Computed values

formula; space group; system; theory; remark; result; measured
CsRbLi4Cl6; C2/m; -1% biaxial strain in the (001) plane; SevenNet-l3i5 (machine-learned potential); -; atomic volume 24.2 Å^3/atom; -
AlB3P4; Imm2; -; DFT-LDA; -; atomic volume 16.9 Å^3/atom; -
scheelite-type NaO4I; I41/a; -1.5% biaxial strain in the (001) plane; PET-OMAD-S+D3(BJ) (machine-learned potential); -; "strain energy Es 1.561 meV atom⁻¹; mean in-plane normal stress in the tension-positive convention -1.256 GPa"; -
Ga2AlAs3; P3m1; -; PET-OMAD-S+D3(BJ) (machine-learned potential); -; softest optical mode frequency at q = 0 (negative if unstable) 50.86 cm⁻¹; -
SnZnSi2O6; C2/c; +2.25% biaxial strain in the (100) plane, other dimensions held; r2SCAN meta-GGA; -; "strain energy Es 6.331 meV atom⁻¹; mean in-plane normal stress in the tension-positive convention 3.716 GPa"; -
Mn6AgCu2O12; #147; -; r2SCAN meta-GGA; -; magnetization M 1.00 μB per atom; -
Sr2ZrTiO6; #225; -; GGA-PBE; -; theoretical E_gap 2.37 eV; -
CdPTe3; C2/m; +1.2% biaxial strain in the (001) plane; PBE+D3(BJ); -; "first-shell Cd bond distance (max.) 3.031 Å; relative change in the (001) interplanar spacing -0.604 %"; -
InGaScAlO6; R3; +1% uniaxial strain along [0001], other dimensions held; GGA-PBEsol; -; "mean nearest-neighbour (NN) spacing 1.972 Å; shortest Ga–neighbor distance in the first coordination shell 1.969 Å; first-shell Ga bond distance (max.) 2.123 Å"; -
NbWS4; #187; -; rVV10; -; "density of states within about 0.2 eV of the Fermi energy 0.459 states/eV per atom; Voigt–Reuss–Hill shear modulus 30.41 GPa; Hill Young's modulus EH 77.50 GPa; C11 192.9 GPa; C12 58.99 GPa; C13 11.44 GPa"; -
Ba2TiSnO6; #123; -2.4% (100) biaxial strain, out-of-plane dimension fixed; r2SCAN meta-GGA; doubtful; electron effective mass 0.70 m_e; -
rock-salt TiC; Fm-3m; -; PET-MAD-S 1.6 (machine-learned potential); -; atomic volume 10.3 Å^3/atom; volume 10.13 Å³/atom (diffraction)
tantalum(V) oxide; #65; +3% uniaxial deformation along [001]; GGA-PBE; -; atomic volume 14.5 Å^3/atom; unstrained Ta2O5 (Pmmm): volume 12.73 Å³/atom (diffraction)
B6N5P; Cm; +0.8% biaxial strain in the (001) plane; rev-vdW-DF2; -; atomic volume 10.9 Å^3/atom; -
spinel FeNi2S4; -; biaxial ε∥ = -1.5%, (110) plane; GGA-PBEsol; -; "density of states within about 0.4 eV of the Fermi energy 0.530 states/eV per atom; strain energy Es 4.375 meV atom⁻¹; mean in-plane normal stress in the tension-positive convention -3.144 GPa"; -
Au2AlSn; #187; -0.75% uniaxial deformation along [0001]; PW91; -; "density of states within about 0.2 eV of the Fermi energy 0.294 states/eV per atom; average vF 10.50 10⁵ m/s; strain energy Es 0.403 meV atom⁻¹; applied uniaxial stress (σ > 0 for tension) -0.830 GPa"; -